Calculated properties

| Crystal | Symmetry | System | Functional | Remark | Result | experiment |
|---|---|---|---|---|---|---|
| HfZrNb2N4 | Pmm2 | - | PET-MAD-S 1.6 (machine-learned potential) | - | Voigt–Reuss–Hill shear modulus 177.8 GPa; Young's modulus (Voigt–Reuss–Hill average) 427.8 GPa; VRH Poisson's ratio 0.203; polycrystalline longitudinal elastic wave velocity v$_{l}$ 7.090 km s⁻¹; transverse acoustic velocity v$_{T}$ in polycrystalline form 4.329 km s⁻¹; Debye temperature from elastic constants 636.3 K | - |
| Ba$_{2}$PbSnO$_{6}$ | Fm$\bar{3}$m, #225 | - | MACE-MPA-0 (machine-learned potential) | - | Voigt–Reuss–Hill shear modulus 67.35 GPa; Young's modulus (Voigt–Reuss–Hill average) 170.2 GPa; elastic constant C$_{11}$ 224.7 GPa; elastic constant C$_{12}$ 67.60 GPa; elastic constant C$_{44}$ 60.76 GPa; VRH Poisson's ratio 0.264 | - |
| Cu5AgSn2 | Pmm2 | - | MACE-MPA-0 (machine-learned potential) | - | Voigt–Reuss–Hill shear modulus 28.24 GPa; Young's modulus (Voigt–Reuss–Hill average) 77.02 GPa | - |
| TlNbO$_{4}$ | Cmmm, #65 | - | MACE-MPA-0 (machine-learned potential) | - | Voigt–Reuss–Hill shear modulus 49.02 GPa; Young's modulus (Voigt–Reuss–Hill average) 130.8 GPa | - |
| WMoO$_{6}$ | Fm$\bar{3}$m, #225 | - | PET-OMAD-S (machine-learned potential) | - | Voigt–Reuss–Hill shear modulus 118.9 GPa; Young's modulus (Voigt–Reuss–Hill average) 303.0 GPa; elastic constant C$_{11}$ 580.5 GPa; elastic constant C$_{12}$ 44.99 GPa; elastic constant C$_{44}$ 64.16 GPa; VRH Poisson's ratio 0.274 | - |
| Au5AgSn6 | P-3m1 | - | SevenNet-0 (machine-learned potential) | - | Voigt–Reuss–Hill shear modulus 7.08 GPa; Young's modulus (Voigt–Reuss–Hill average) 20.52 GPa; elastic constant C$_{11}$ 71.36 GPa; elastic constant C$_{12}$ 65.19 GPa; elastic constant C$_{13}$ 60.76 GPa; elastic constant C$_{33}$ 91.15 GPa | - |
| TiPtSi | F$\bar{4}$3m, #216 | - | PET-OMat-S+D3(BJ) (machine-learned potential) | - | Voigt–Reuss–Hill shear modulus 74.07 GPa; Young's modulus (Voigt–Reuss–Hill average) 194.2 GPa; elastic constant C$_{11}$ 242.6 GPa; elastic constant C$_{12}$ 135.8 GPa; elastic constant C$_{44}$ 92.16 GPa; VRH Poisson's ratio 0.311 | - |
| Cd$_{7}$ZnSe$_{8}$ | P3m1, #156 | - | Stillinger-Weber (force field) | - | Voigt–Reuss–Hill shear modulus 30.63 GPa; Young's modulus (Voigt–Reuss–Hill average) 77.54 GPa; elastic constant C$_{11}$ 101.0 GPa; elastic constant C$_{12}$ 36.22 GPa; elastic constant C$_{13}$ 30.83 GPa; elastic constant C$_{33}$ 98.81 GPa | - |
| GeTiO$_{4}$ | Cmmm, #65 | - | rigid-ion Morse (force field) | - | Voigt–Reuss–Hill shear modulus 146.4 GPa; Young's modulus (Voigt–Reuss–Hill average) 368.2 GPa; VRH Poisson's ratio 0.257; polycrystalline longitudinal elastic wave velocity v$_{l}$ 9.331 km s⁻¹; transverse acoustic velocity v$_{T}$ in polycrystalline form 5.335 km s⁻¹; Debye temperature from elastic constants 821.2 K | - |
| CuAgInGaO$_{4}$ | P3m1, #156 | - | SevenNet-0 (machine-learned potential) | - | Voigt–Reuss–Hill shear modulus 31.08 GPa; Young's modulus (Voigt–Reuss–Hill average) 86.30 GPa; elastic constant C$_{11}$ 163.5 GPa; elastic constant C$_{12}$ 88.67 GPa; elastic constant C$_{13}$ 93.43 GPa; elastic constant C$_{33}$ 344.7 GPa | - |
| LaAs | P6$_{3}$/mmc, #194 | initially NiAs-type | PBE+D3 | - | Voigt–Reuss–Hill shear modulus 34.98 GPa; Young's modulus (Voigt–Reuss–Hill average) 88.89 GPa; ΔE relative to the B1 phase 210.4 meV atom⁻¹ | - |
| orthorhombic TlI | - | - | rev-vdW-DF2 | - | Voigt–Reuss–Hill shear modulus 7.21 GPa; Young's modulus (Voigt–Reuss–Hill average) 18.74 GPa; VRH Poisson's ratio 0.300 | - |
| wurtzite InAs | - | - | AM05 | doubtful | Voigt–Reuss–Hill shear modulus 26.14 GPa; Young's modulus (Voigt–Reuss–Hill average) 67.42 GPa; elastic constant C$_{11}$ 91.30 GPa; elastic constant C$_{12}$ 39.60 GPa; elastic constant C$_{13}$ 28.28 GPa; elastic constant C$_{33}$ 105.6 GPa | InAs (F-43m): shear modulus = 29.5 GPa (isotropic average of measured elastic constants), Young's modulus = 74 GPa |
| Al$_{8}$Se$_{5}$S$_{3}$ | Pm, #6 | - | PET-OMat-S+D3(BJ) (machine-learned potential) | - | Voigt–Reuss–Hill shear modulus 17.65 GPa; Young's modulus (Voigt–Reuss–Hill average) 44.19 GPa; VRH Poisson's ratio 0.252 | - |
| CsBaClBr$_{2}$ | P4/mmm, #123 | lattice parameters set to CsPbClBr$_{2}$ values | MACE-MPA-0+D3(BJ) (machine-learned potential) | - | Voigt–Reuss–Hill shear modulus 8.81 GPa; Young's modulus (Voigt–Reuss–Hill average) 24.38 GPa; elastic constant C$_{11}$ 82.93 GPa; elastic constant C$_{12}$ 9.78 GPa; elastic constant C$_{13}$ 9.57 GPa; elastic constant C$_{33}$ 88.71 GPa | - |
| Ga$_{7}$CCl$_{12}$ | R$\bar{3}$, #148 | - | PET-MAD-S 1.6 (machine-learned potential) | - | Voigt–Reuss–Hill shear modulus 16.80 GPa; Young's modulus (Voigt–Reuss–Hill average) 43.31 GPa; elastic constant C$_{11}$ 59.14 GPa; elastic constant C$_{12}$ 21.73 GPa; elastic constant C$_{13}$ 18.23 GPa; elastic constant C$_{33}$ 73.45 GPa | - |
| GeSi4C5 | I-4m2 | - | PET-OMat-S (machine-learned potential) | - | Voigt–Reuss–Hill shear modulus 172.9 GPa; Young's modulus (Voigt–Reuss–Hill average) 402.0 GPa; elastic constant C$_{11}$ 461.2 GPa; elastic constant C$_{12}$ 18.73 GPa; elastic constant C$_{13}$ 116.6 GPa; elastic constant C$_{33}$ 360.2 GPa | - |
| GaP | P6$_{3}$mc, #186 | lattice parameters set to InP values | PET-OMAD-S (machine-learned potential) | - | Voigt–Reuss–Hill shear modulus 33.51 GPa; Young's modulus (Voigt–Reuss–Hill average) 67.76 GPa; elastic constant C$_{11}$ 69.53 GPa; elastic constant C$_{12}$ 2.49 GPa; elastic constant C$_{13}$ -2.34 GPa; elastic constant C$_{33}$ 73.14 GPa | unstrained GaP (F-43m): shear modulus = 55.3 GPa (isotropic average of measured elastic constants), Young's modulus = 140 GPa |
| MgGeN$_{2}$ | R$\bar{3}$m, #166 | - | PET-OMat-S (machine-learned potential) | - | Voigt–Reuss–Hill shear modulus 139.9 GPa; Young's modulus (Voigt–Reuss–Hill average) 336.6 GPa; relative total energy (Pna21 phase taken as zero) 248.6 meV atom⁻¹; VRH Poisson's ratio 0.203; polycrystalline longitudinal elastic wave velocity v$_{l}$ 8.383 km s⁻¹; transverse acoustic velocity v$_{T}$ in polycrystalline form 5.116 km s⁻¹ | - |
| Co$_{2}$Pd$_{2}$SiGe | P3m1, #156 | - | PET-OMat-S (machine-learned potential) | doubtful: it relaxed to a cell whose proportions differ from the given one's by over 8% | Voigt–Reuss–Hill shear modulus 35.54 GPa; Young's modulus (Voigt–Reuss–Hill average) 97.53 GPa; elastic constant C$_{11}$ 235.6 GPa; elastic constant C$_{12}$ 163.3 GPa; elastic constant C$_{13}$ 118.7 GPa; elastic constant C$_{33}$ 104.2 GPa | - |
| ScHf$_{2}$Nb | Pmm2, #25 | - | SevenNet-0 (machine-learned potential) | doubtful: it relaxed to a cell whose proportions differ from the given one's by over 8% | Voigt–Reuss–Hill shear modulus 12.57 GPa; Young's modulus (Voigt–Reuss–Hill average) 36.12 GPa; VRH Poisson's ratio 0.436; polycrystalline longitudinal elastic wave velocity v$_{l}$ 3.427 km s⁻¹; transverse acoustic velocity v$_{T}$ in polycrystalline form 1.151 km s⁻¹; Debye temperature from elastic constants 139.9 K | - |
| Cd$_{2}$Mg$_{2}$S$_{3}$Se | Cm, #8 | - | SevenNet-l3i5 (machine-learned potential) | - | Voigt–Reuss–Hill shear modulus 16.49 GPa; Young's modulus (Voigt–Reuss–Hill average) 44.60 GPa; VRH Poisson's ratio 0.352; polycrystalline longitudinal elastic wave velocity v$_{l}$ 4.461 km s⁻¹; transverse acoustic velocity v$_{T}$ in polycrystalline form 2.130 km s⁻¹; Debye temperature from elastic constants 242.0 K | - |
| In$_{4}$Se$_{3}$S | P3m1, #156 | - | PET-OMat-S+D3(BJ) (machine-learned potential) | - | Voigt–Reuss–Hill shear modulus 14.42 GPa; Young's modulus (Voigt–Reuss–Hill average) 36.95 GPa; elastic constant C$_{11}$ 64.70 GPa; elastic constant C$_{12}$ 23.55 GPa; elastic constant C$_{13}$ 14.02 GPa; elastic constant C$_{33}$ 35.19 GPa | - |
| KCuMnS$_{2}$ | I$\bar{4}$m2, #119 | - | DFT (PBEsol) | - | Voigt–Reuss–Hill shear modulus 19.70 GPa; Young's modulus (Voigt–Reuss–Hill average) 50.67 GPa; elastic constant C$_{11}$ 92.73 GPa; elastic constant C$_{12}$ 20.81 GPa; elastic constant C$_{13}$ 20.26 GPa; elastic constant C$_{33}$ 56.55 GPa | - |